Computed values

| Formula | Space group | Case | Functional | Remark | Result | measured |
|---|---|---|---|---|---|---|
| Ru2CoPtAl4 | Cmmm | - | r2SCAN+rVV10 | - | electronic density of states near the Fermi level (within about 0.2 eV) 0.349 states/eV per atom; spin polarisation in the vicinity of the Fermi level 2.20 %; maximum local spin moment 0.866 μ_B | - |
| MgCdSTe | R3m, no. 160 | ε_biax = -0.5% in the (11-20) plane | GGA-PBE | - | volume 29.3 A^3/atom | - |
| Sn5S3Se7 | Cm, no. 8 | +6.75% [010]/[100] shear strain | MACE-MPA-0+D3(BJ) (machine-learned potential) | - | E(ε) − E(0) 8.680 meV per atom; τ 1.689 GPa | - |
| NaScTe2 | I4/mcm, no. 140 | at 1 GPa | PBE+D3(BJ) | - | me* 0.60 mₑ | - |
| SnSb2Se2Te2 | R-3m, no. 166 | ε_biax = +1.6% in the (0001) plane | r²SCAN | doubtful | E(ε) − E(0) 3.063 meV per atom | - |
| Li2TaNbO6 | R3, no. 146 | at 4 GPa | MACE-MPA-0+D3(BJ) (machine-learned potential) | - | volume 10.3 A^3/atom | - |
| NbVO4 | I41md | -4.5% uniaxial strain along [001] | GGA-PBEsol | - | average transverse strain 1.313 % | - |
| Al3P2As | Imm2, no. 44 | - | PBE+D3 | - | calculated minimum vertical band gap 1.566 eV | - |
| Y6ScAlN8 | C2/m, no. 12 | - | GGA-PBEsol | - | ρ 5.642 g/cm3; mean nearest-neighbour (NN) spacing 2.337 Å; a 21.84 Å; b-axis length 3.340 Å; c-axis lattice parameter 5.816 Å; β angle of the conventional unit cell 95.45 deg | - |
| GeSb2Se4 | I-4m2, no. 119 | - | LAK | doubtful: it includes the strain energy of another functional's geometry | formation enthalpy -0.03 eV atom⁻¹ | - |
| VIrSi | F-43m, no. 216 | - | r²SCAN | - | volume 15.6 A^3/atom | - |
| InAlPAs | P3m1, no. 156 | - | GGA-PBEsol | - | a 4.077 Å; c-axis lattice parameter 6.691 Å; ρ 4.271 g/cm3; mean nearest-neighbour (NN) spacing 2.436 Å | - |
| LiBiBr4 | - | sheet | GGA-PBE | - | electron affinity 4.56 eV | - |
| CdCl2-type NiCl2 | R-3m | - | rev-vdW-DF2 | - | volume 19.4 A^3/atom | volume 20.31 Å³/atom (diffraction) |
| BaSrHf2O6 | Imm2, no. 44 | - | r²SCAN | - | me* 0.60 mₑ | - |
| InAl4N5 | R-3m | -0.75% biaxial strain in the (0001) plane | GGA-PBEsol | - | softest optical mode frequency at q = 0 (negative if unstable) 118.8 cm^-1; average electronic part of the relative permittivity 5.942; isotropically averaged refractive index n(λ → ∞) 2.438; birefringence Δn (ne − no) 0.073 | Al0.8In0.2N (alloy, P63mc): electronic permittivity 4.57 (film, in the basal plane, 300 K, spectroscopic ellipsometry), size of the birefringence 0.068 (film, at 413 nm, optically positive, spectroscopic ellipsometry) |
| FePtPdNi | Pmmm, no. 47 | +2% [010] uniaxial strain | r²SCAN | - | electronic density of states near the Fermi level (within about 0.2 eV) 0.548 states/eV per atom; avg. Fermi velocity vF 4.058 10⁵ m/s; spin polarisation in the vicinity of the Fermi level -58.43 %; maximum local spin moment 3.573 μ_B | - |
| ZrRuC | P-62m, no. 189 | - | r2SCAN+rVV10 | - | calculated band-gap energy 0.00 eV | - |
| γ-WO3 | - | - | GGA-PBEsol | - | a 7.619 Å; b-axis length 7.501 Å; c-axis lattice parameter 7.699 Å; ρ 7.000 g/cm3; mean nearest-neighbour (NN) spacing 1.809 Å; β angle of the conventional unit cell 90.36 deg | a = 7.297, b = 7.528, c = 7.68 Å (monoclinic, powder, P21/n setting, XRD Rietveld refinement, on the paper's own axes), density 7.29 g/cm³ (298 K) |
| WMoS4 | - | freestanding sheet, biaxial strain ε∥ = -1% | r²SCAN | - | mean nearest-neighbour (NN) spacing 2.399 Å; out-of-plane distance between the outermost atoms 3.138 Å; distance from tungsten to the closest atom in its first coordination shell 2.395 Å; longest W–neighbour distance in the first coordination sphere 2.405 Å | - |
| HfSnSe4 | P-3m1 | at 1.5 GPa | PBE+D3(BJ) | - | ΔV/V -3.996 % | - |
| Ge4S2SeTe | Pm, no. 6 | - | rev-vdW-DF2 | - | a 4.287 Å; b-axis length 3.911 Å; c-axis lattice parameter 11.39 Å; ρ 4.951 g/cm3; mean nearest-neighbour (NN) spacing 2.534 Å; β angle of the conventional unit cell 99.80 deg | - |
| Mo2Te3S | - | freestanding sheet | r²SCAN | - | softest optical mode frequency at q = 0 (negative if unstable) 87.63 cm^-1 | - |
| SrGeS3 | R32, no. 155 | - | PW91 | doubtful | electronic density of states near the Fermi level (within about 0.2 eV) 0.081 states/eV per atom | - |
| TiNbAl6 | P4/mmm, no. 123 | - | GGA-PBEsol | - | formation enthalpy -0.42 eV atom⁻¹ | - |
| eta-AuSn4 | Ccce | -2.25% biaxial strain in the (001) plane | GGA-PBEsol | - | longest Sn–neighbour distance in the first coordination sphere 2.999 Å; out-of-plane strain normal to (001) 2.200 % | - |
| GeSiO4 | Cmmm, no. 65 | - | HSE | - | calculated band-gap energy 5.09 eV | - |
| Ta5VC6 | P-3m1, no. 164 | +1.5% [11-20] uniaxial strain | vdW-DF-cx | - | electronic density of states near the Fermi level (within about 0.4 eV) 0.367 states/eV per atom | - |
| MnCoPt4Al2 | R-3m, no. 166 | at 10 GPa | GGA-PBEsol | - | a 4.226 Å; c-axis lattice parameter 20.73 Å; ρ 14.74 g/cm3; mean nearest-neighbour (NN) spacing 2.566 Å; distance from manganese to the closest atom in its first coordination shell 2.592 Å; longest Mn–neighbour distance in the first coordination sphere 2.592 Å | - |
| WNb2VO8 | Pm, no. 6 | +3% [100] uniaxial strain | r²SCAN | - | total magnetic moment per atom 0.21 Bohr magnetons per atom | - |
| RuCoNi2Si8 | Cm, no. 8 | +5.4% [100]/[010] shear strain | PET-OMat-S (machine-learned potential) | - | E(ε) − E(0) 5.081 meV per atom; τ 2.244 GPa | - |
| Al4SeS3 | P-3m1, no. 164 | P-3m1 ordered phase, 17% dissimilar pairs | PBEsol0 | doubtful: it includes the strain energy of another functional's geometry | ΔE vs. P3m1 order 0.031 meV per atom | - |